First-principles data

At the PBEsol+D3 level, CF4 [Cmc21] (at 2 GPa) shows a conduction-band effective mass of 1.57 m₀.
At the PET-MAD-S 1.6 (machine-learned potential) level, Cs3RbK2Sb2 [P3m1] shows a minimum optical phonon frequency ω_min at the Γ point (imaginary modes negative) of 32.65 cm^-1.
According to DFT (PBEsol), Ni3 Pd2 Pt2 [Cmmm, No. 65] has a mean atomic volume of 13.4 Å3/atom.
According to hybrid DFT (HSE06), ramsdellite titanium dioxide [Pnma, No. 62] (+2.4% uniaxial strain along [001]) has a calculated bandgap of 4.14 eV. In the lab, unstrained TiO2 (phase not stated) shows a band gap of 3.2 eV.
At the hybrid DFT (HSE06) level, thallium astatide (TlAt) [Fm-3m, No. 225] shows a calculated minimum direct band gap of 2.285 eV, a mh* (harmonic average over directions) of 0.344 m₀, a GH of 5.88 GPa, an E_VRH of 15.41 GPa, an elastic modulus C11 of 32.82 GPa and an elastic modulus C12 of 3.84 GPa.
At the r²SCAN+D3(BJ)-ATM level, N2 Sc3 Sn2 Ti1 [P3m1, No. 156] (-0.8% biaxial strain in the (0001) plane) shows a density of states N(E) averaged over approximately EF ± 0.2 eV of 0.370 states/eV per atom, an energy difference ΔE with respect to the unstrained lattice of 1.851 meV atom⁻¹ and a ⟨σ∥⟩ (tension positive) of -2.393 GPa.
According to rev-vdW-DF2, C6H18BGaO [P21/c] (remark: doubtful) has a mh* (harmonic average over directions) of 4.229 m₀.
At the hybrid DFT (HSE06) level, CdZn4S2Se3 [Imm2] (-1% biaxial strain in the (100) plane) shows a d_max from Se to its first coordination shell of 2.615 Å and a strain perpendicular to the (100) plane of 0.798 %.
At the DFT (PBEsol) level, VFeAs2 [Pmc21] shows a K0 of 162 GPa.
According to r²SCAN+D3(BJ), CH6BF4N3 [R3m, No. 160] (at 2 GPa) has a mean atomic volume of 8.0 Å3/atom. Experimentally, CH6BF4N3 (R3m) at ambient pressure has a volume of 9.73 Å³/atom (diffraction).
At the PBEsol+U level, Fe2 O6 Sr1 [P63/mcm, No. 193] (remark: not the ground state) shows a calculated bandgap of 1.29 eV.
According to DFT (r2SCAN), Ba1 Cu2 Rh3 [P6/mmm, No. 191] has a mean atomic volume of 17.3 Å3/atom.
According to BLYP, La1 O1 Sn1 [P4/nmm, No. 129] has a mean atomic volume of 25.2 Å3/atom.
According to MACE-MPA-0 (machine-learned potential), Mo1 N6 W5 [P3m1, No. 156] has a mean atomic volume of 11.9 Å3/atom.
At the DFT (PBEsol) level, niobium diphosphide (NbP2) [C2/m, No. 12] (-3% biaxial strain in the (010) plane) shows a mean atomic volume of 15.0 Å3/atom.
At the r²SCAN-L level, Na2La2BiCl5 [I4/mmm] (remark: doubtful: the gap is so narrow that the bands may be inverted) shows a conduction-band effective mass of 0.19 m₀.